Computed values

CaZrHf2O7 (C2), +1% biaxial strain in the (001) plane | r2SCAN (remark: without LO-TO splitting) | highest phonon wavenumber at q = 0 (without LO–TO splitting): 835 cm⁻¹
CdB2O4 (Cccm) | B3LYP (remark: without LO-TO splitting) | highest phonon wavenumber at q = 0 (without LO–TO splitting): 1233 cm⁻¹
ScPd2Zn2 (P-3m1) | PET-OMAD-S (machine-learned potential) | average volume per atom: 17.1 Å3/atom
Zr2ZnGa (P4/mmm), on the lattice of Zr2ZnAl | r2SCAN | ρλ figure of merit for basal-plane transport: 9.203 10⁻¹⁶ Ω m² | product of resistivity and electron mean free path along the c direction: 31.99 10⁻¹⁶ Ω m²
lanthanum yttrium antimonide LaYSb (P4/nmm) | HSE06 | calculated energy band gap: 0.00 eV
europium ruthenium iridium germanide EuRuIrGe₂ (F222) | PBEsol | cell length a: 5.926 angstrom | b lattice parameter: 5.925 angstrom | cell length c: 10.20 angstrom | mass density: 10.95 g/cm3 | average nearest-neighbor distance: 2.595 angstrom | mean interatomic distance between europium and its 22 nearest neighbouring atoms: 3.485 angstrom
copper silver aluminum sulfide Cu₂AgAl₃S₆ (C2) | PBEsol | average volume per atom: 18.9 Å3/atom
inverse Heusler Fe₂CoSi, -0.75% biaxial strain parallel to (001) | r2SCAN | mass density: 7.696 g/cm3 | average nearest-neighbor distance: 2.406 angstrom | distance from iron to the closest atom in its first coordination shell: 2.406 angstrom | longest Fe–X distance (X = first-shell neighbor): 2.406 angstrom | lattice strain Δd/d_0 of the (001) planes: 0.987 %
InBNP (P3m1) | HSE06 | formation energy: -0.18 eV atom⁻¹
intermetallic HfNbRh₆ (P4/mmm) | rev-vdW-DF2 | DOS near E_F (about ±0.2 eV): 0.632 states/eV per atom
cesium calcium magnesium antimonide Cs₂CaMgSb₂ (P4̄m2) | r2SCAN | directionally averaged hole effective mass (harmonic mean): 0.888 m_0
Cu2CdGeSeTe3 (Cm), -1.5% biaxial strain in the (001) plane | MACE-MPA-0 (machine-learned potential) (remark: without LO-TO splitting) | highest phonon wavenumber at q = 0 (without LO–TO splitting): 212 cm⁻¹
intermetallic NbNi₂ (Cmcm) | PBEsol (remark: without LO-TO splitting) | highest phonon wavenumber at q = 0 (without LO–TO splitting): 246 cm⁻¹
Ga₃NPSb (P3m1), at a pressure of 4 GPa | PBEsol (remark: without LO-TO splitting) | highest phonon wavenumber at q = 0 (without LO–TO splitting): 571 cm⁻¹
Cs₆OTe₂ (P3̄m1) | r2SCAN | average volume per atom: 43.1 Å3/atom
potassium barium molybdenum oxide K₂BaMo₂O₈ (R3̄m) | PBEsol | lowest optical phonon frequency at Γ (imaginary shown as negative): -38.47 cm⁻¹ | mean clamped-ion dielectric constant: 3.128 | static refractive index n(0) averaged over directions: 1.769 | birefringence Δn (n_e − n_o): -0.063
calcium nickel phosphide CaNi₂P₄ (I4/mmm) | vdW-DF3-opt1 | average volume per atom: 16.3 Å3/atom
wurtzite CdS (P6₃mc) | LDA (remark: without LO-TO splitting) | highest phonon wavenumber at q = 0 (without LO–TO splitting): 312 cm⁻¹; vs experiment: CdS (F-43m): highest zone-centre phonon 246 cm⁻¹ (film, 4.1 nm, 100 K, in situ resonant Raman)
Cu3Au-type VPt₃ | r2SCAN+SOC | DOS near E_F (about ±0.2 eV): 0.937 states/eV per atom | maximum atom-resolved spin moment: 1.681 μB | magnitude of the largest atomic orbital magnetic moment: 0.051 μB; vs experiment: VPt3 (phase not stated): ordered moment 1 μB (for V, 1.7 K, atomically ordered)
Ti3GaC2 (P63/mmc) | PBEsol | calculated energy band gap: 0.00 eV
tungsten gallium silicide W₂GaSi₃ (P4mm) | PET-OMat-S (machine-learned potential) | lowest optical phonon frequency at Γ (imaginary shown as negative): 124.2 cm⁻¹
NiAs-type BaO, uniaxial strain ∥ [11̄00]: +2.4% | SCAN | average volume per atom: 20.6 Å3/atom
AsSb3Se3Te3 (Pm) | BEEF-vdW | directionally averaged hole effective mass (harmonic mean): 0.365 m_0
YSF (Pnma) | r2SCAN+D3(BJ) | lowest optical phonon frequency at Γ (imaginary shown as negative): 35.84 cm⁻¹ | mean clamped-ion dielectric constant: 4.186 | static refractive index n(0) averaged over directions: 2.046